Within DFT (r2SCAN), the Cd-Au-Zn compound Cd$_{2}$AuZn$_{3}$ (No. 166) is found to have a near-Fermi-level density of states (DOS, window half-width ≈ 0.2 eV) of 0.242 states/eV per atom. Within r²SCAN+rVV10, L12 GaFe$_{3}$ (No. 221) (under uniaxial strain of -2.25% in the [111] direction, other dimensions fixed) is found to have a near-Fermi-level density of states (DOS, window half-width ≈ 0.2 eV) of 0.372 states/eV per atom, an average electron speed at the Fermi level of 3.562 10⁵ m/s, a spin polarization ratio near the Fermi energy of -50.05 %, a highest spin magnetic moment among all atomic sites of 2.514 μB, an E$_{strain}$ of 7.502 meV per atom and a stress along the uniaxial loading direction (positive for tension) of -9.024 GPa. As measured, unstrained GaFe3 (Fm-3m) has an ordered moment of 1.7 μB (for Fe). the Ti-Pt-Au compound TiPtAu (No. 107) was studied in mTASK, where its near-Fermi-level density of states (DOS, window half-width ≈ 0.2 eV) equals 0.367 states/eV per atom and its average electron speed at the Fermi level equals 5.132 10⁵ m/s. MnAu3 (Pm-3m) was studied in WC (remark: not the ground state), where its near-Fermi-level density of states (DOS, window half-width ≈ 0.2 eV) equals 0.561 states/eV per atom, its average electron speed at the Fermi level equals 5.798 10⁵ m/s, its spin polarization ratio near the Fermi energy equals -43.91 % and its highest spin magnetic moment among all atomic sites equals 3.985 μB. AuSbSe (No. 12) was studied in DFT (LDA), where its near-Fermi-level density of states (DOS, window half-width ≈ 0.2 eV) equals 0.225 states/eV per atom. CoPd2 (Immm) (+2.25% biaxial strain in the (001) plane, other dimensions held) was studied in MS-B86bl, where its near-Fermi-level density of states (DOS, window half-width ≈ 0.2 eV) equals 0.573 states/eV per atom, its average electron speed at the Fermi level equals 5.119 10⁵ m/s, its spin polarization ratio near the Fermi energy equals -48.31 % and its highest spin magnetic moment among all atomic sites equals 2.214 μB. Within DFT (r2SCAN), the vanadium cobalt palladium nitride VCo$_{2}$PdN (No. 123) is found to have a near-Fermi-level density of states (DOS, window half-width ≈ 0.2 eV) of 0.714 states/eV per atom, a spin polarization ratio near the Fermi energy of 5.00 % and a highest spin magnetic moment among all atomic sites of 1.667 μB. PdMoGe$_{2}$Si$_{2}$ (No. 166) was studied in DFT (LDA), where its near-Fermi-level density of states (DOS, window half-width ≈ 0.2 eV) equals 0.567 states/eV per atom. Within vdW-DF2, the Hf-Mn-Ag compound Hf$_{3}$Mn$_{2}$Ag (No. 123) (at p = 15 GPa) is found to have a near-Fermi-level density of states (DOS, window half-width ≈ 0.2 eV) of 0.701 states/eV per atom. ordered Ba$_{0.5}$Sr$_{0.5}$MgIn$_{3}$ (No. 21) (-1.5% (001) biaxial strain) was studied in r²SCAN+SOC, where its near-Fermi-level density of states (DOS, window half-width ≈ 0.2 eV) equals 0.284 states/eV per atom. the Mo-Co-Ag compound Mo$_{3}$Co$_{3}$Ag$_{2}$ (No. 25) was studied in DFT (PBEsol), where its near-Fermi-level density of states (DOS, window half-width ≈ 0.2 eV) equals 1.081 states/eV per atom, its spin polarization ratio near the Fermi energy equals -21.76 % and its highest spin magnetic moment among all atomic sites equals 1.456 μB. Within DFT (r2SCAN), C$_{3}$Si$_{7}$ (No. 8) ((001)-plane biaxial strain: +2.4%, cell clamped out of plane) is found to have a near-Fermi-level density of states (DOS, window half-width ≈ 0.2 eV) of 0.090 states/eV per atom and an average in-plane stress (tensile positive) of 7.618 GPa. Within DFT (r2SCAN), the Zr-Ti-Ir compound ZrTiIr (No. 74) (+0.5% (001) biaxial strain) is found to have a near-Fermi-level density of states (DOS, window half-width ≈ 0.2 eV) of 0.707 states/eV per atom, an E$_{strain}$ of 0.576 meV per atom and an average in-plane stress (tensile positive) of 1.268 GPa. Within DFT (PBEsol), lithium thioantimonate (No. 139) (at p = 1.5 GPa) is found to have a near-Fermi-level density of states (DOS, window half-width ≈ 0.2 eV) of 0.528 states/eV per atom. the Mg-Nb-Au compound Mg$_{3}$NbAu$_{4}$ (No. 123) (+1% (001) biaxial strain) was studied in HISS+SOC (remark: doubtful: the k-mesh, or the interpolation on it, may be too coarse), where its near-Fermi-level density of states (DOS, window half-width ≈ 0.2 eV) equals 0.337 states/eV per atom. Within DFT (LDA), SbGaSe$_{2}$Te (No. 160) (remark: doubtful: the average over energy may be far from the value at the Fermi level itself, and can even change the other way) is found to have a near-Fermi-level density of states (DOS, window half-width ≈ 0.2 eV) of 0.306 states/eV per atom.